Simulation summary

L12 FePd$_{3}$ (under biaxial strain of +4.5% in the (110) plane, other dimensions fixed) was studied in DFT-PBEsol (remark: without LO-TO splitting), where its highest phonon wavenumber at q = 0 (without LO–TO splitting) equals 204 cm⁻¹.

Within DFT-PBEsol, LiTiRhPb (F-43m) is found to have a Poisson's ratio ν$_{H}$ in the Hill approximation of 0.333, a polycrystalline longitudinal elastic wave velocity v$_{l}$ of 4.490 km s⁻¹, a polycrystalline shear wave velocity of 2.248 km s⁻¹ and an elastic-constant Debye temperature T$_{D}$ of 299.5 K.

Ga$_{2}$InB$_{2}$P$_{5}$ (Cm) was studied in DFT (r2SCAN), where its calculated energy gap equals 0.52 eV.

PoAlGaTe$_{4}$ (I-4) was studied in PET-MAD-S 1.6 (machine-learned potential), where its Voigt–Reuss–Hill shear modulus equals 16.70 GPa, its Hill Young's modulus E$_{H}$ equals 38.47 GPa, its elastic constant C$_{11}$ equals 39.34 GPa, its elastic constant C$_{12}$ equals -2.12 GPa, its elastic constant C$_{13}$ equals 10.27 GPa and its elastic constant C$_{33}$ equals 59.38 GPa.

Within DFT (r2SCAN), CuBi2MnO6 (C2/m) (remark: not the ground state) is found to have an average volume per atom of 12.1 A^3/atom.

Within DFT (LDA), Cs$_{3}$Li$_{3}$Bi$_{2}$ (R-3m) is found to have a calculated minimum direct band gap of 1.111 eV.

Li3SbSeS3 (Cm) was studied in PET-OMat-S+D3(BJ) (machine-learned potential), where its polycrystalline shear wave velocity equals 2.122 km s⁻¹ and its elastic-constant Debye temperature T$_{D}$ equals 254.3 K.

LaTaSbO (P4/nmm) was studied in DFT-PBEsol, where its near-Fermi-level density of states (DOS, window half-width ≈ 0.2 eV) equals 0.583 states/eV per atom.

Pb2C (I-4m2) was studied in DFT-PBEsol, where its near-Fermi-level density of states (DOS, window half-width ≈ 0.2 eV) equals 0.506 states/eV per atom.

In the lab, Mn3Ge (I4/mmm) shows an ordered moment of 1.9 μB (D0_22, for Mn, 298 K, composition Mn3.4Ge, site II). Within PBEsol+SOC, Mn$_{3}$Ge (I4/mmm) (remark: not the ground state) is found to have a near-Fermi-level density of states (DOS, window half-width ≈ 0.2 eV) of 0.749 states/eV per atom, a maximum local spin moment of 1.758 μ_B and a largest absolute orbital contribution to an atom's magnetic moment of 0.024 μ_B.

MgLu$_{2}$SiO$_{6}$ (R-3) was studied in DFT-PBEsol, where its elastic constant C$_{33}$ equals 296.8 GPa, its elastic constant C$_{44}$ equals 59.04 GPa, its Poisson's ratio ν$_{H}$ in the Hill approximation equals 0.291, its polycrystalline longitudinal elastic wave velocity v$_{l}$ equals 5.575 km s⁻¹, its polycrystalline shear wave velocity equals 3.029 km s⁻¹ and its elastic-constant Debye temperature T$_{D}$ equals 465.6 K.

Within DFT-PBEsol, Sr$_{2}$Ag (Pnnm) (remark: without LO-TO splitting) is found to have a highest phonon wavenumber at q = 0 (without LO–TO splitting) of 128 cm⁻¹.

Ba$_{2}$Au$_{3}$Ga (Pmm2) was studied in hybrid DFT (HSE06), where its lowest zone-center optical phonon frequency (negative if imaginary) equals 48.74 cm⁻¹.

CsRbSr$_{2}$As$_{2}$ (P4mm) was studied in DFT (LDA), where its calculated minimum direct band gap equals 0.978 eV.

Ge$_{7}$Si$_{3}$ (R3m) (+0.8% (11-20) biaxial strain) was studied in Tersoff (force field), where its strain energy per atom equals 1.580 meV atom⁻¹ and its mean in-plane stress (negative in compression) equals 1.434 GPa.

Within DFT (LDA), Rb$_{2}$MgZn$_{2}$Se$_{4}$ (C2/m) is found to have a formation energy per atom of -1.07 eV/atom.

Within SCAN+rVV10, Rb$_{2}$AgNbO$_{4}$ (I-4) is found to have a formation energy per atom of -2.08 eV/atom.

Experimentally, unstrained YPb2 (Cmcm) has a volume of 27.77 Å³/atom (diffraction). YPb2 (Cmcm) (+1.5% biaxial strain in the (100) plane) was studied in DFT (r2SCAN), where its average volume per atom equals 29.0 A^3/atom.

Within r2SCAN+D3(BJ), SrAg2GaIn (Imm2) is found to have a near-Fermi-level density of states (DOS, window half-width ≈ 0.2 eV) of 0.428 states/eV per atom.

Within DFT (r2SCAN), MgCd$_{2}$HgTe$_{4}$ (P-42m) (at p = 1 GPa) is found to have an average volume per atom of 34.1 A^3/atom.

Within DFT-PBEsol, NaSbSe2 (R-3m) is found to have an average volume per atom of 25.3 A^3/atom.

Experimentally, Bi2S3 (Pnma) has a = 11.322 Å (powder X-ray diffraction, on the paper's own axes) and a density of 6.8 g/cm³ (bismuthinite). Within r2SCAN+D3(BJ), bismuthinite (bismuth sulfide) (Pnma) is found to have a cell length a of 11.36 Å, a b-axis lattice constant of 3.982 Å, a cell parameter along the c axis of 11.07 Å, a density of 6.820 g/cm³, a mean nearest-neighbour (NN) spacing of 2.653 Å and a smallest first-neighbour distance of bismuth of 2.607 Å.

Cd3In2O6 (R3m) was studied in DD-r2SCANH, where its calculated minimum direct band gap equals 1.823 eV.

Within DFT-PBEsol, Mn2NiSn (F-43m) (remark: not the ground state; doubtful: the cells may be in different spin or electronic states, so their differences needn't come from the stated change; without LO-TO splitting) is found to have a highest phonon wavenumber at q = 0 (without LO–TO splitting) of 236 cm⁻¹.

SnGe$_{3}$S$_{8}$ (P1) was studied in rev-vdW-DF2, where its average volume per atom equals 25.6 A^3/atom.

Y$_{6}$BiO$_{12}$ (R-3) (-4.5% (11-20) biaxial strain) was studied in vdW-DF2, where its near-Fermi-level density of states (DOS, window half-width ≈ 0.4 eV) equals 0.494 states/eV per atom.

Mg2LaYZn4In2 (C222) was studied in DFT-PBEsol, where its formation energy per atom equals -0.34 eV/atom.

NiAu (P4/nmm) was studied in PBEsol+DMFT, where its largest long-lived d-shell local moment in the paramagnetic state equals 0.415 μ_B, its maximum equal-time d-shell moment equals 1.032 μ_B and its mass enhancement m*/m equals 2.735.

GaBP2 (P-4m2) was studied in DFT (r2SCAN), where its cell length a equals 3.488 Å, its cell parameter along the c axis equals 5.144 Å, its density equals 3.781 g/cm³, its mean nearest-neighbour (NN) spacing equals 2.113 Å, its smallest first-neighbour distance of phosphorus equals 2.053 Å and its longest P–neighbour distance in the first coordination sphere equals 2.292 Å.

In2Ga5As7 (R3m) (on the lattice of In2Ga5P7) was studied in hybrid DFT (HSE06), where its calculated minimum direct band gap equals 1.361 eV.

MgAl (P4/mmm) was studied in DFT (LDA), where its near-Fermi-level density of states (DOS, window half-width ≈ 0.2 eV) equals 0.401 states/eV per atom and its mean carrier speed at the Fermi energy equals 11.87 10⁵ m/s.

TiZrV$_{2}$Si$_{2}$ (I4mm) was studied in MACE-MPA-0 (machine-learned potential), where its compression modulus equals 138 GPa.